Computed values

HfSnSi2O8 in P2, (010) biaxial strain, ε = +1%
functional: GGA-PBE
unit cell dimension a: 5.376 Å
unit-cell parameter b: 5.335 Å
unit-cell parameter c: 5.377 Å
density: 5.842 g/cm^3
average nearest-neighbor distance: 1.843 Å
minimum first-shell distance around Si: 1.794 Å

rutile SnO2, (001) biaxial strain, ε = +2%
functional: GW (G0W0 from PBEsol)
theoretical E_g: 2.16 eV
expt.: SnO2 (P42/mnm): band gap = 3.6 eV (n-type)

LaCoCu in Pnma
functional: GGA-PBE
unit cell dimension a: 6.930 Å
unit-cell parameter b: 3.921 Å
unit-cell parameter c: 8.112 Å

Zn4SSe2Te in Pmm2, uniaxial strain ε = +2% along [100]
functional: MACE-MPA-0 (machine-learned potential)
cell volume per atom: 24.5 Å³ per atom

hexagonal close-packed Rh, uniaxial strain ε = +1.6% along [11-20]
functional: GGA-PBE
frequency of the lowest Γ-point optical mode (negative values denote imaginary frequencies): 147.4 cm^-1

AgLiCl2 in R-3m, uniaxially strained by +1% along [0001], zero transverse strain
functional: MACE-MPA-0+D3(BJ) (machine-learned potential)
remark: without LO-TO splitting
highest-frequency Γ mode without LO–TO splitting: 287 cm^-1

Ge6SSe2Te3 in C2/m, under an applied pressure of 1.5 GPa
functional: GGA-PBE
longest Se bond length in the first coordination shell: 2.827 Å
relative volume change: -2.622 %

InSb
functional: PBE+D3(BJ)
cell volume per atom: 34.6 Å³ per atom
expt.: volume = 33.98 Å³/atom (diffraction)

InGaAlSb3 in Imm2, (100) biaxial strain, ε = +2%
functional: GGA-PBEsol
unit cell dimension a: 4.383 Å
unit-cell parameter b: 4.530 Å
unit-cell parameter c: 19.07 Å
density: 5.059 g/cm^3
average nearest-neighbor distance: 2.710 Å
minimum first-shell distance around Al: 2.692 Å

AuInSTe in R3m
functional: PBE+D3(BJ)
cell volume per atom: 27.9 Å³ per atom

PbAl2TiO6 in P4/mmm
functional: SCAN
remark: doubtful: it includes the strain energy of another functional's geometry
heat of formation: -2.52 eV/atom

InAuO in Cmme
functional: GGA-PBE
cell volume per atom: 21.6 Å³ per atom

TiRu3Al6 in Amm2, +2% biaxial strain in the (010) plane
functional: PET-MAD-S 1.6 (machine-learned potential)
cell volume per atom: 14.5 Å³ per atom

IrNi3GeSi3 in Pm
functional: GGA-PBEsol
heat of formation: -0.54 eV/atom

calcite-type GaBO3
functional: GW (G0W0 from PBE)
theoretical E_g: 6.67 eV

Cd2STe in P3m1
functional: PET-OMAD-S (machine-learned potential)
cell volume per atom: 29.3 Å³ per atom